DFT results

r²SCANh run on TlPrTe2 (R-3m) (remark: 4f levels left out) finished: computed bandgap energy = 1.30 eV
r²SCAN+rVV10 run on CaBi2Te4 (R-3m) finished: average surface energy of the equilibrium crystal shape = 0.28 J/m2, largest {hkl} Wulff area fraction = 58 %, flatness of the Wulff construction = 3.1, elongation of the equilibrium morphology = 1, Wulff crystal sphericity = 0.72, 5 nm particle formation energy = -0.620 eV atom⁻¹
r²SCAN run on Sn11OsO24 (Pmmm) finished: magnetic moment = 0.00 μB per atom
vdW-DF-cx run on Mg3MoO6 (R-3) finished: heat of formation = -2.52 eV atom⁻¹
r²SCAN run on ZnBe3Se4 (P-43m), neutral selenium vacancy (V_Se), Se-rich finished: E_f = 4.31 eV
r²SCAN run on TbCu4Ag (F-43m) finished: volume per atom = 14.8 Å^3/atom
r²SCAN run on Li4Ag4Au (I4/mmm) finished: volume per atom = 16.0 Å^3/atom
r²SCAN+rVV10 run on AcTiO3 (Pm-3m), (100) surface finished: workfunction = 2.34 eV
RPBE run on GdCo4Sn6 (I-42m), (0 0 1) surface plane finished: RPBE adsorption energy of H = -0.52 eV, ΔE_ads(OH) at the RPBE level = -0.58 eV, RPBE adsorption energy of H relative to that of OH = 0.06 eV
r²SCAN run on CuZn3InS5 (C2221) finished: ρ = 4.40 g/cm3, formation energy with respect to competing phases = 4 meV per atom, atomization energy per atom = 3.38 eV atom⁻¹
HSE run on lanthanum copper oxyselenide (P4/nmm) finished: computed bandgap energy = 2.72 eV [experiment: band gap 2.82 eV]
r²SCAN run on YPdAg2 (I4/mmm) finished: shear elastic modulus = 28 GPa, Young's modulus E = 78 GPa
HSE06+D3 run on Li2SrGeS4 (I-42m) finished: volume per atom = 19.8 Å^3/atom [experiment: volume 20.73 Å³/atom (293 K, diffraction)]
r²SCAN run on ordered Mg0.75Cd0.25S (P-43m) finished: heat of formation = -1.44 eV atom⁻¹
HSE06+D3 run on CdGaSbS (R3m) finished: volume per atom = 26.1 Å^3/atom
r²SCAN run on Ru2MnGe (Fm-3m) finished: heat of formation = -0.35 eV atom⁻¹
the study of a defect in DD-RSH-CAM (with r²SCAN's lattice and size correction) run on 4H-ZnS (P63mc), interstitial Si finished: donor ionisation energy EC − ED calculated with DD-RSH-CAM = 1.62 eV, DD-RSH-CAM acceptor ionisation energy of the defect, measured from the valence band edge = 3.33 eV, deepest defect level from the nearest band edge (DD-RSH-CAM) = 1.62 eV
r²SCAN+rVV10 run on Cu2CdGeTe2Se2 (C2), (1 0 0) surface plane finished: semi-local DFT electron affinity (EA) = 4.49 eV, ionisation potential from a semi-local functional = 4.68 eV
HSE06 with spin-orbit coupling where it matters, averaged at 300 K run on Cd4ZnS5 (Cmc21), carriers: holes finished: HSE06 mean hole effective mass mh* = 1.24 mₑ
GGA-PBEsol run on HfGe (Pnma) finished: heat of formation = -0.73 eV atom⁻¹
the study of a defect (r²SCAN+rVV10, along one configuration coordinate) run on MoRe2Se4 (P1), As on Se's site finished: width of the acceptor-related luminescence band at room temperature = 0.14 eV
HSE run on Ba3AlAs3 (Cmce) finished: computed direct gap Eg^dir = 1.31 eV
r²SCAN+rVV10 run on antimony(III) azide (R-3) finished: heat of formation = 0.57 eV atom⁻¹
r²SCAN+rVV10 run on SmCrB4 (Pbam) finished: ρ = 6.68 g/cm3, formation energy with respect to competing phases = -71 meV per atom, total DOS at the Fermi energy = 0.05 per eV per atom
r²SCAN run on PrAgSn (P6_3mc), (20-23) surface plane finished: E_surf = 1.12 J/m2
r²SCAN run on La24DyGa7O48 (Cm) (remark: 4f moments left out) finished: magnetic moment = 0.00 μB per atom
the study of adsorption in HSE06 (starting from r²SCAN's structures) run on Zn2GeSe4 (I-42m), (0 0 1) surface plane, slab: large finished: CO adsorption energy (HSE06) = -0.21 eV
r²SCAN run on Sc3ZnGa2 (P-3m1), (10-18) surface plane finished: workfunction = 3.60 eV
r²SCAN run on Ba2Ca2(PO4)2(SeO3) (P21/c) finished: volume per atom = 16.4 Å^3/atom
the RPA on formation and cohesion (on r²SCAN's orbitals) run on ScGe2 (Cmcm) finished: RPA-calculated E_form = -0.53 eV atom⁻¹, RPA cohesive energy = 4.42 eV atom⁻¹
r²SCAN+rVV10 run on Li14MgAu (Amm2) finished: volume per atom = 19.1 Å^3/atom
r²SCAN, against HSE06's band edges run on lanthanum dititanate (P2_1), chromium-on-titanium substitution (Cr_Ti) finished: defect donor level below the conduction band edge = 2.53 eV, depth of the deepest Cr level = 2.01 eV, acceptor charge transition level referenced to the VBM = 2.48 eV